Pd₂S (space group P6₃/mmc, #194) / DFT (LDA) (remark: doubtful: it includes the strain energy of another functional's geometry) / formation energy -0.26 eV per atom
C₃SiTaV (space group P3m1, #156), -1% [11̄00] uniaxial strain / LAK / density of states within about 0.2 eV of the Fermi level 0.416 states/eV per atom
Fe3ZnGe2 (space group P6/mmm) / DFT (LDA) / density of states within about 0.2 eV of the Fermi level 0.618 states/eV per atom / spin polarisation near the Fermi level -38.24 % / largest spin moment on one atom 1.596 μB
AgCuGeHgSe₄ (space group Ama2, #40), -2.4% [100] uniaxial strain / DFT-PBEsol / volume 24.5 Å³ per atom
AlGa3AsSb3 (space group P3m1), +1% biaxial strain in the (0001) plane / DFT-PBEsol / density of states within about 0.2 eV of the Fermi level 0.040 states/eV per atom / energy relative to the unstrained cell 1.881 meV/atom / mean in-plane stress, positive in tension 1.179 GPa
BaSrCa4O6 (space group C2/m) / DFT-PBEsol / calculated band gap 2.83 eV
MnMoP2 (space group P63/mmc) / DFT-r2SCAN / density of states within about 0.2 eV of the Fermi level 0.450 states/eV per atom / shear modulus (Hill average) 111.4 GPa / Young's modulus (Hill average) 267.9 GPa / elastic constant C11 247.1 GPa / elastic constant C12 57.84 GPa / elastic constant C13 119.2 GPa
Ti4NO (space group I41md) / vdW-DF2 / volume 13.0 Å³ per atom
α-AuTi / r2SCAN+rVV10 / reflectance at 589 nm 57.04 % / refractive index at 589 nm 3.599 / extinction coefficient at 589 nm 3.516 / refractive index at 193 nm 1.338 / extinction coefficient at 193 nm 2.372
Ca2Ta2O7 (space group Fd-3m), +0.8% uniaxial strain along [111] / DFT-HSE06 / calculated band gap 3.76 eV
AlO₄Pt (space group I4₁md, #109) / DFT-r2SCAN / volume 9.9 Å³ per atom
BrHSTi (space group R3m, #160) / rVV10 / electron effective mass 1.47 electron masses
PdPtRhZr (space group Pmmm, #47) / DFT-r2SCAN / volume 15.8 Å³ per atom
LaAuAg (space group I4mm), on the lattice of HfAuAg / PBEsol+SOC / density of states within about 0.2 eV of the Fermi level 0.415 states/eV per atom
MgO₄Sn₃ (space group I4mm, #107) / RPA@r2SCAN / formation energy -1.67 eV per atom
CuRhSc₂ (space group Fm3̄m, #225) / DFT-PBEsol / formation energy -0.62 eV per atom
Sr2RhPt3Si4 (space group P-4m2) / r2SCAN+rVV10 / density of states within about 0.2 eV of the Fermi level 0.443 states/eV per atom
S₂Se₄Sn₃ (space group P3̄m1, #164), P3̄m1 chemical order, 17% hetero-pairs / r2SCAN+D3(BJ) / energy relative to the P-3m1 order with 33% unlike pairs -0.113 meV/atom
GeSe (space group P6₃/mmc, #194), +2.4% equibiaxial strain in (101̄0), other strain components zero / SCAN / calculated band gap 0.00 eV; vs experiment: unstrained GeSe (Pnma): band gap = 1.08 eV (powder, optical reflectance)
Au₅Ni₂ (space group I4/mmm, #139), at a pressure of 2 GPa / DFT-PBEsol / volume 14.9 Å³ per atom
C₂N₄O₄S₃ (space group C2/c, #15), at a pressure of 4.5 GPa / r2SCAN+D3(BJ) / calculated smallest direct gap 1.642 eV
Li2TiF6 (space group P42/mnm), +2.4% biaxial strain in the (100) plane / DFT-HSE06 (remark: doubtful: the cell may not be fully relaxed) / calculated band gap 6.70 eV
Ge₂NbW₂ (space group P4/mbm, #127) / MS1 (remark: doubtful: it includes the strain energy of another functional's geometry) / formation energy 0.11 eV per atom
HfIrLiSn (space group F4̄3m, #216) / BLYP / lowest optical phonon at the zone centre (negative if imaginary) 126.8 cm⁻¹
SSe₅Sn₃ (space group Cm, #8) / rev-vdW-DF2 (remark: doubtful) / hole mass (harmonic mean over directions) 0.630 m_e
L12 ZrPt3 (space group Pm-3m) / DFT-PBEsol / volume 16.0 Å³ per atom; vs experiment: volume = 15.88 Å³/atom (diffraction)
L12 Mn3Ge (space group Pm-3m) / DFT-PBEsol / elastic Debye temperature 419.5 K
Ag5PO4F2 (space group Amm2), -3% uniaxial strain along [100] / DFT-HSE06 / volume 14.6 Å³ per atom
BiPd₅Zn (space group P4/mmm, #123), under biaxial strain of +3% in the (001) plane / DFT-r2SCAN / volume 17.4 Å³ per atom
Cr3MnO8 (space group Cm) / DFT-r2SCAN / volume 10.8 Å³ per atom
CCdN₂ (space group R3̄m, #166) / DFT (LDA) (remark: doubtful: it includes the strain energy of another functional's geometry) / formation energy -0.03 eV per atom
Al₈As₄GaInSb₆ (space group Pm, #6) / OFR2 (remark: doubtful: it includes the strain energy of another functional's geometry) / formation energy -0.29 eV per atom